| compound | space group | system | functional | remark | result | experimental value |
|---|---|---|---|---|---|---|
| Ni5Ge3 | C2/c, #15 | (100)-plane biaxial strain: -3% | optB86b-vdW | - | density of states within about 0.4 eV of the Fermi energy 0.514 states/eV per atom | - |
| Pb3Si4Ge7 | Cm | - | revTPSS | - | density of states within about 0.4 eV of the Fermi energy 0.119 states/eV per atom | - |
| Ni3PtTi4Si4 | Pm, #6 | +2.4% (001) biaxial strain, out-of-plane dimension fixed | DFT-r2SCAN | doubtful: the average over energy may be far from the value at the Fermi level itself, and can even change the other way | density of states within about 0.4 eV of the Fermi energy 0.501 states/eV per atom | - |
| MnPBr | Pca21, #29 | ferromagnetic | AM05 | - | density of states within about 0.4 eV of the Fermi energy 0.805 states/eV per atom; spin polarization P close to the Fermi level -77.45 %; maximum local spin moment 1.132 Bohr magnetons | - |
| Tl6Au4Rb | P-6m2, #187 | - | vdW-DF | doubtful | density of states within about 0.4 eV of the Fermi energy 0.379 states/eV per atom | - |
| Zr2TiMoS8 | P2/m | on the lattice of Zr2TiMoSe8 | DFT (LDA) | - | density of states within about 0.4 eV of the Fermi energy 0.456 states/eV per atom; maximum local spin moment 0.000 Bohr magnetons | - |
| Ta2Mo2S5Se3 | Pm | - | rSCAN | doubtful | density of states within about 0.4 eV of the Fermi energy 0.435 states/eV per atom | - |
| Co6TiSiGe5 | P6mm | at 10 GPa | DFT (LDA) | - | density of states within about 0.4 eV of the Fermi energy 0.697 states/eV per atom; maximum local spin moment 0.000 Bohr magnetons | - |
| Co8W2NbTi | P3m1, #156 | (11-20)-plane biaxial strain: +2.25% | vdW-DF-cx | - | density of states within about 0.4 eV of the Fermi energy 1.528 states/eV per atom; spin polarization P close to the Fermi level -2.80 %; maximum local spin moment 0.329 Bohr magnetons | - |
| Ni3FeLi2O8 | R-3m, #166 | +2.25% (0001) biaxial strain, out-of-plane dimension fixed | DFT (LDA) | - | density of states within about 0.4 eV of the Fermi energy 0.493 states/eV per atom; spin polarization P close to the Fermi level -53.45 %; maximum local spin moment 1.199 Bohr magnetons; strain energy 9.120 meV atom⁻¹; average in-plane normal stress (+ tensile, − compressive) 7.520 GPa | - |
| HfVN2 | P-6 | - | DFT-PBEsol | - | density of states within about 0.4 eV of the Fermi energy 0.429 states/eV per atom | - |
| Co6Ir | Cmcm, #63 | - | DFT (LDA) | - | density of states within about 0.4 eV of the Fermi energy 1.458 states/eV per atom; spin polarization P close to the Fermi level -30.67 %; maximum local spin moment 1.630 Bohr magnetons | - |
| Mo2WTaS8 | Imm2, #44 | - | PBE+D3(BJ) | - | density of states within about 0.4 eV of the Fermi energy 0.218 states/eV per atom | - |
| spinel FeCr2S4 | Fd-3m | at 8 GPa | DFT-PBE | - | density of states within about 0.4 eV of the Fermi energy 0.487 states/eV per atom; spin polarization P close to the Fermi level 75.70 %; maximum local spin moment 2.734 Bohr magnetons | FeCr2S4 (Fd-3m) at ambient pressure: ordered moment 4.2 μB (powder, for Fe, neutron diffraction) |
| YBa2Cu3O7 | Pmmm | -1% biaxial strain in the (001) plane | DFT-PBEsol | - | density of states within about 0.4 eV of the Fermi energy 0.296 states/eV per atom; strain energy 2.596 meV atom⁻¹; average in-plane normal stress (+ tensile, − compressive) -3.280 GPa | - |
| Ga7NSb6 | R3m, #160 | - | DFT-PBE | - | density of states within about 0.4 eV of the Fermi energy 0.151 states/eV per atom | - |
| ZrP2 | Pnma | -0.5% uniaxial strain along [010] | DFT (LDA) | doubtful: the average over energy may be far from the value at the Fermi level itself, and can even change the other way | density of states within about 0.4 eV of the Fermi energy 0.179 states/eV per atom | - |
| ZrTa5N6 | C2/m | - | optB88-vdW | - | density of states within about 0.4 eV of the Fermi energy 0.402 states/eV per atom | - |
| CdCoO2 | P-4m2 | -1% uniaxial strain along [110] | DFT-PBEsol | doubtful | density of states within about 0.4 eV of the Fermi energy 0.499 states/eV per atom | - |
| Al5V2 | P4/mbm, #127 | (001)-plane biaxial strain: -0.5% | LAK | - | density of states within about 0.4 eV of the Fermi energy 0.498 states/eV per atom | - |
| W3GeO8 | Pmmm | on the lattice of Sn3GeO8 | r2SCAN+rVV10 | - | density of states within about 0.4 eV of the Fermi energy 0.606 states/eV per atom | - |
| CSi5 | P-6m2 | +0.5% biaxial strain in the (0001) plane | DFT-r2SCAN | - | density of states within about 0.4 eV of the Fermi energy 0.100 states/eV per atom; strain energy 0.584 meV atom⁻¹; average in-plane normal stress (+ tensile, − compressive) 1.183 GPa | - |
| hollandite Ir4KO8 | I4/m, #87 | (001)-plane biaxial strain: -3% | DFT-PBE | - | density of states within about 0.4 eV of the Fermi energy 0.510 states/eV per atom; average in-plane normal stress (+ tensile, − compressive) -6.718 GPa | - |
| V3Ga3N8 | P-6, #174 | uniaxial strain ε = -1.5% along [0001] | DFT-PBEsol | doubtful | density of states within about 0.4 eV of the Fermi energy 0.146 states/eV per atom | - |
| CrMo5Ti2N8 | P3m1, #156 | (0001)-plane biaxial strain: +3% | DFT (LDA) | - | density of states within about 0.4 eV of the Fermi energy 0.574 states/eV per atom | - |
| Fe2Mo | P63/mmc | +1% uniaxial strain along [11-20] | DFT-PBEsol | doubtful | density of states within about 0.4 eV of the Fermi energy 1.233 states/eV per atom; spin polarization P close to the Fermi level 8.99 %; maximum local spin moment 1.188 Bohr magnetons | - |
| Mg10GeBi | C2 | +0.8% biaxial strain in the (001) plane | DFT (LDA) | - | density of states within about 0.4 eV of the Fermi energy 0.420 states/eV per atom; average in-plane normal stress (+ tensile, − compressive) 0.568 GPa | - |
| La2ScIn9 | P-3m1 | - | DFT-PBEsol | - | density of states within about 0.4 eV of the Fermi energy 0.481 states/eV per atom | - |
| NbTa5N6 | P-6, #174 | uniaxial strain ε = +1.2% along [11-20] | DFT-PBEsol | - | density of states within about 0.4 eV of the Fermi energy 0.110 states/eV per atom; strain energy 2.050 meV atom⁻¹; tension-positive uniaxial stress 5.143 GPa | - |
| antiperovskite GaFe3C | - | non-spin-polarized | rSCAN | - | density of states within about 0.4 eV of the Fermi energy 1.191 states/eV per atom | - |
| CuAg2Ni3 | P3m1, #156 | - | DFT-PBE | - | density of states within about 0.4 eV of the Fermi energy 1.046 states/eV per atom; spin polarization P close to the Fermi level -55.19 %; maximum local spin moment 0.714 Bohr magnetons | - |
| LiInO | C2/m, #12 | 4 GPa | DFT-r2SCAN | - | density of states within about 0.4 eV of the Fermi energy 0.117 states/eV per atom | - |